Computed values

tetragonal Ca2AuGa in P4/mmm by DFT-r2SCAN -> lattice constant a 3.595 Å, lattice constant c 7.421 Å
tetragonal Rb2RuCl4Br2 in I4/mmm by DFT-PBEsol -> lowest optical phonon at the zone centre (negative if imaginary) 31.16 cm⁻¹
rock-salt ZrC in Fm-3m, Ca substituting for Zr, 1 in 16 by DFT-r2SCAN -> density of states within about 0.4 eV of the Fermi level 0.237 states/eV per atom
monoclinic Ba2EuCu6Al3 in C2/m by DFT-PBEsol -> mean distance from Ba to its 14 nearest neighbours 3.461 Å, mean distance from Eu to its 14 nearest neighbours 3.442 Å
monoclinic TiMo6Al in C2/m, neutral Mo-site vacancy (next to 3 Al, 10 Mo and 1 Ti), 24-site supercell, all Δμ = 0 relative to the elemental phases by MACE-MPA-0 (machine-learned potential) -> formation energy 2.6 eV
Pt2CuAl in P4/mmm, Sc substituting for Pt, 1 in 16 by DFT-HSE06 -> density of states within about 0.4 eV of the Fermi level 0.221 states/eV per atom
orthorhombic VPd11 (010) in Cmmm, 5.8 Å slab by DFT-r2SCAN -> calculated band gap 0.0 eV
orthorhombic NiCu5 in Amm2, neutral Cu antisite on the Ni site, calculated in a cell of 36 atoms by HLE17 -> density of states within about 0.4 eV of the Fermi level 0.316 states/eV per atom
V7W2Mo2 in C2/m by DFT-HSE06 (remark: doubtful: it includes the strain energy of another functional's geometry) -> formation energy -0.1 eV/atom
SnSi3C in Imm2, N substituting for C (next to 4 Sn), 1 in 10 by HISS -> density of states within about 0.4 eV of the Fermi level 0.105 states/eV per atom
orthorhombic Ir3B2 (010) in Fdd2, 9.0 Å slab by DFT-r2SCAN -> density of states within about 0.2 eV of the Fermi level 0.588 states/eV per atom
orthorhombic MoCo2 (001) in Cmcm, 6.1 Å slab by WC -> density of states within about 0.2 eV of the Fermi level 1.323 states/eV per atom, spin polarisation near the Fermi level -17.16 %, largest spin moment on one atom 0.903 μB
zircon-type HoVO4 by PBEsol+U+SOC -> net magnetic moment 0.6 μB/atom
tetragonal Hf2Au3 (100) in P4/nmm, 5.3 Å slab by DFT-r2SCAN -> mean distance to the nearest neighbour 2.786 Å, distance between the film's outermost nuclei 3.499 Å, shortest distance between two atoms 2.762 Å
SnZnSSe in P3m1, sheet, 1 layer by DFT-HSE06 (remark: doubtful) -> electron affinity 3.7 eV
Mg3Zr4 in I4/mmm by EAM (force field) (remark: without LO-TO splitting) -> highest zone-center phonon frequency 293 cm-1
rhombohedral Mg2IrAl3 in R-3m, Au atom occupying an Ir lattice site, 1/8 substitution by MS-B86bl (remark: doubtful: it includes the strain energy of another functional's geometry) -> substitution energy 0.9 eV
monoclinic In5P3As2 in C2, Ga atom occupying an In lattice site (site 3 of 3), 1/20 substitution by DFT-PBEsol -> calculated widest gap near the Fermi level 0.207 eV, calculated gap between filled and empty levels 0.207 eV; vs expt.: In5P3As2 (alloy, F-43m): band gap = 0.93 eV (film, 4 K, photoluminescence)
tetragonal Rh2ZnIn5 in P4_2/m by HSE03 -> calculated band gap 0.0 eV
L12 Pd3Sn in Pm-3m, Au atom occupying a Sn lattice site, x_Au = 6.25% by DFT-r2SCAN (remark: doubtful: the k-mesh, or the interpolation on it, may be too coarse) -> mean distance from the doped site to its 12 nearest neighbours 2.842 Å
orthorhombic CaPdAs2 (001) in Cmcm, 4.6 Å slab by HSE03 -> calculated band gap 0.0 eV
trigonal PdAuCuSn2 (11-20) in P3m1, 8.8 Å slab by MACE-MPA-0 (machine-learned potential) -> surface energy 0.6 J/m2
YScPd2 in Fm-3m, neutral Pd-on-Y antisite, 32-atom cell by DFT-HSE06 -> density of states within about 0.4 eV of the Fermi level 0.503 states/eV per atom
hexagonal LaPdAs in P6_3/mmc, Zn atom occupying an As lattice site, 1/8 substitution by DFT-PBEsol -> substitution energy 2.3 eV